Q: What does MACE-MPA-0 (machine-learned potential) give for α-potassium hydrogen fluoride (ε_[100] = +0.75%, uniaxial)?
A: The mean atomic volume is 14.5 Å^3/atom.
In the lab, unstrained KHF2 (I4/mcm) shows a volume of 13.68 Å³/atom (diffraction).

Q: What does PBE give for zinc-blende FeN (F-43m) (at 12 GPa) (remark: doubtful)?
A: The mean atomic volume is 9.2 Å^3/atom.
Measurements on FeN (F-43m) at ambient pressure find a volume of 9.99 Å³/atom (diffraction).

Task: estimate the PET-OMAD-S+D3(BJ) (machine-learned potential) result for HfZr2GeO8 (P-4m2) (under 12 GPa pressure).
Answer: mean atomic volume 10.0 Å^3/atom

Task: estimate the SevenNet-l3i5 (machine-learned potential) result for CoPtNi2Si4 (Pm).
Answer: mean atomic volume 12.8 Å^3/atom

Task: estimate the PET-MAD-S 1.6 (machine-learned potential) result for Cd6S2SeTe3 (Cm) ((001) biaxial strain, ε = -1%).
Answer: mean atomic volume 30.3 Å^3/atom

Task: estimate the PBEsol result for Zn5S3SeTe (C222_1).
Answer: mean atomic volume 21.4 Å^3/atom

Task: estimate the SevenNet-l3i5+D3(BJ) (machine-learned potential) result for hexagonal germanium oxide.
Answer: mean atomic volume 13.8 Å^3/atom
Experimentally, it has a volume of 13.53 Å³/atom (diffraction).

Task: estimate the SevenNet-l3i5 (machine-learned potential) result for SnGeN2 (Ima2) ((001) biaxial strain, ε = +0.5%).
Answer: mean atomic volume 14.7 Å^3/atom

Task: estimate the PET-OMat-S (machine-learned potential) result for alpha-MnAs (P63/mmc).
Answer: mean atomic volume 15.8 Å^3/atom
When MnAs (Pnma) is measured, the volume is 16.73 Å³/atom (diffraction).

Task: estimate the PET-OMAD-S+D3(BJ) (machine-learned potential) result for InGaTe2 (P-6m2).
Answer: mean atomic volume 30.3 Å^3/atom

Task: estimate the GFN1-xTB (tight binding) result for SnSiGe2 (P6_3mc) ((0001) biaxial strain, ε = -1.6%).
Answer: mean atomic volume 25.2 Å^3/atom

Q: What does LDA give for tantalum(V) oxide (Pmm2) ((001) biaxial strain, ε = +0.8%)?
A: The mean atomic volume is 12.3 Å^3/atom.
In the lab, unstrained Ta2O5 (Pmmm) shows a volume of 12.73 Å³/atom (diffraction).

Task: estimate the PBEsol result for Hf3N2O3 (Cmcm) (ε_[100] = -2.25%, uniaxial).
Answer: mean atomic volume 13.7 Å^3/atom

Q: What does rev-vdW-DF2 give for Sn2PtS5Se (P3m1)?
A: The mean atomic volume is 21.9 Å^3/atom.

Task: estimate the PBE result for Pt2Ni2GeSi3 (Pm) (ε_[100] = -2%, uniaxial).
Answer: mean atomic volume 14.0 Å^3/atom

Task: estimate the r2SCAN result for Ga2AlAs3 (Imm2) ((001) biaxial strain, ε = +0.75%).
Answer: mean atomic volume 23.0 Å^3/atom